Simulation summary

At the DFT (PBE) level, C15 CaPt2 (space group Fd-3m) (remark: without LO-TO splitting) shows an ω_max(Γ) of 212 cm⁻¹.
At the vdW-DF-C09 level, Mo₂W₂ZrHf (space group Imm2) shows a V/N of 18.0 Å³ per atom.
According to vdW-DF-cx, TiHfSi₂C₄ (space group P3m1) (+1.5% (0001) biaxial strain) has a ΔE vs. the undeformed cell of 6.061 meV/atom and an average in-plane stress (σxx + σyy)/2 (tensile > 0) of 5.204 GPa.
According to DFT (PBEsol), ZrHfSc₄O₁₀ (space group Amm2) has a V/N of 13.3 Å³ per atom.
According to DFT (PBEsol), Al₄As₃P (space group P3m1) has a ρ of 3.388 g/cm³, a mean nearest-neighbour (NN) spacing of 2.423 Å, a unit-cell parameter a of 3.972 Å, a c-axis length of 13.05 Å and an average P-site bond length (4 nearest neighbors) of 2.401 Å.
According to DFT (PBEsol), Cu₂NiFe₂ (space group Immm) has a near-Fermi-level density of states (DOS, window half-width ≈ 0.2 eV) of 0.740 states/eV per atom, a spin polarization P close to the Fermi level of -47.29 % and a maximum spin magnetic moment on a single atom of 2.485 μ_B.
At the r2SCAN+D3(BJ) level, Sb2S3 (space group R-3m) (-2.4% biaxial strain in the (0001) plane) shows a calculated electronic band gap of 0.61 eV. Measurements on unstrained Sb2S3 (orthorhombic stibnite, Pnma) find a band gap of 1.7 eV (single crystal, optical absorption).
According to DFT (PBEsol), AlCuPt₂ (space group P4/mmm) (+2.4% [001] uniaxial strain) (remark: doubtful) has an average electron speed at the Fermi level of 5.518 10⁵ m/s.
According to PBE+D3, Mg2Cd2ZnHgTe6 (space group P1) (remark: doubtful: it includes the strain energy of another functional's geometry) has an energy per atom referenced to the C2-ordered phase with 50% unlike pairs of 0.273 meV/atom.
According to TPSS, ReW₃S₆Se₂ (space group P3m1) (remark: doubtful: it includes the strain energy of another functional's geometry) has a formation energy from the elements of -0.59 eV atom⁻¹.
At the r2SCAN+rVV10 level, CoF₂ (space group P4₂/mnm) shows a V/N of 11.4 Å³ per atom. Experiment gives CoF2 (P42/mnm) a volume of 11.68 Å³/atom (diffraction).
At the PET-OMat-S (machine-learned potential) level, MnMgTe₂ (space group R3m) (remark: not the ground state) shows a formation energy from the elements of -0.49 eV atom⁻¹.
At the PET-MAD-S 1.6 (machine-learned potential) level, InCuSSe (space group R3m) (-1% [112̄0] uniaxial strain) shows a V/N of 22.6 Å³ per atom.
At the DFT (PBE) level, Li₄NH (space group I4₁/a) (+1% (100) biaxial strain) shows an electron effective mass of 0.48 mₑ.
According to LAK, Mn5Si3-type Zr₅Si₃ has a near-Fermi-level density of states (DOS, window half-width ≈ 0.4 eV) of 0.445 states/eV per atom.
At the DFT-LDA level, Ga₃In₄BN₈ (space group Pm) (remark: doubtful: it includes the strain energy of another functional's geometry) shows a formation energy from the elements of -0.32 eV atom⁻¹.
At the DFT (PBE) level, RuCo2Ni2Si10 (space group R-3m) (+1% biaxial strain in the (0001) plane) shows a near-Fermi-level density of states (DOS, window half-width ≈ 0.4 eV) of 0.289 states/eV per atom, a ΔE vs. the undeformed cell of 2.713 meV/atom and an average in-plane stress (σxx + σyy)/2 (tensile > 0) of 3.026 GPa.
According to DFT (PBEsol), ThCrSe3 (space group Cmcm) has a V/N of 21.6 Å³ per atom.
At the PET-OMat-S (machine-learned potential) level, a free-standing 2D crystal of MoSTe (remark: without LO-TO splitting) shows an ω_max(Γ) of 418 cm⁻¹.
At the DFT (PBE) level, TiZrHf₂O₈ (space group R3m) (at a pressure of 8 GPa) shows a hole effective mass mh* harmonically averaged over directions of 0.783 mₑ.
At the DFT (PBE) level, a sheet of TaWS2Se2 shows a near-Fermi-level density of states (DOS, window half-width ≈ 0.2 eV) of 0.471 states/eV per atom.
At the PBE+U level, MnKGeO₄ (space group P2₁) shows a unit-cell parameter a of 5.132 Å, a cell parameter along the b axis of 9.067 Å, a c-axis length of 5.421 Å and a cell angle beta (conventional cell) of 113.2 deg.
At the r2SCAN+rVV10 level, rhombohedral graphite (C) (space group R-3m) (started as C2/m) shows a ΔE (vs. P63/mmc phase) of 0.21 meV/atom.
At the r2SCAN meta-GGA level, Tl2SiBrI5 (space group I4mm) (remark: doubtful) shows a hole effective mass mh* harmonically averaged over directions of 0.838 mₑ.